Calculated properties

GGA-PBEsol run on indium(I) bromide (space group Cmcm), -4.5% biaxial strain in the (010) plane (remark: without LO-TO splitting) finished: highest phonon wavenumber at q = 0 (without LO–TO splitting) = 96 cm⁻¹
WC run on β-MoGe2 (space group I4/mmm), +2.4% biaxial strain in the (100) plane, other dimensions held finished: density of electronic states g(E) within roughly 0.2 eV on either side of the Fermi level = 0.300 states/eV per atom, mean Fermi speed = 3.903 10⁵ m/s, strain energy E_s = 21.37 meV/atom, average of the two in-plane principal stresses (tension taken as positive) = 8.862 GPa
HSE run on Co4NiPt4Cu (space group Cm), at 3 GPa finished: density of electronic states g(E) within roughly 0.2 eV on either side of the Fermi level = 0.339 states/eV per atom, spin polarization ratio near the Fermi energy = -21.20 %, max. atomic spin moment m_s = 2.297 μ_B
DFT-LDA run on Ba2PbS3 (space group P-3m1) (remark: doubtful) finished: hole effective mass (harmonic mean over directions) = 0.770 m_e
rVV10 run on C7H5P (space group Pc), +1% uniaxial strain along [010] finished: volume = 12 A^3/atom
WC run on Ba2TiSnO6 (space group P4/mmm) (remark: doubtful) finished: hole effective mass (harmonic mean over directions) = 1.074 m_e
HSE run on α-PbO2-type SnO2 (space group Pbcn), -2.4% uniaxial strain along [001] finished: optical absorption threshold at 10 per micron = 5.231 eV, optical reflectance for 589 nm light = 9.614 %, 589 nm refractive index = 1.899, extinction coefficient k at 589 nm = 0.000, 193 nm refractive index = 2.136, extinction coefficient k at 193 nm = 0.296 [experiment: unstrained SnO2 (rutile, P42/mnm): refractive index 2 (approximate)]
PET-MAD-S 1.6 (machine-learned potential) run on ZrAg3 (space group P4/nmm) (remark: without LO-TO splitting) finished: highest phonon wavenumber at q = 0 (without LO–TO splitting) = 190 cm⁻¹
SevenNet-0 (machine-learned potential) run on ZrTiGe2O8 (space group I-4), -1.2% biaxial strain in the (001) plane finished: volume = 10 A^3/atom
HSE run on LaAgTiO4 (space group P4/nmm) finished: unit-cell parameter a = 3.715 Å, c-axis length = 13.53 Å, D_calc = 6.379 g/cc, mean nearest-neighbour distance = 2.069 Å, shortest center-to-vertex distance in the La coordination polyhedron = 2.381 Å, longest La–neighbour distance in the first coordination sphere = 2.677 Å [experiment: a = 3.747, c = 13.275 Å (diffraction)]
r²SCAN run on KScHfTiO6 (space group F-43m) finished: formation energy from the elements = -3.0 eV per atom
DFT-LDA run on MnN2Se2 (space group C2/m), spins 120° spiral finished: density of electronic states g(E) within roughly 0.4 eV on either side of the Fermi level = 0.422 states/eV per atom, max. atomic spin moment m_s = 2.612 μ_B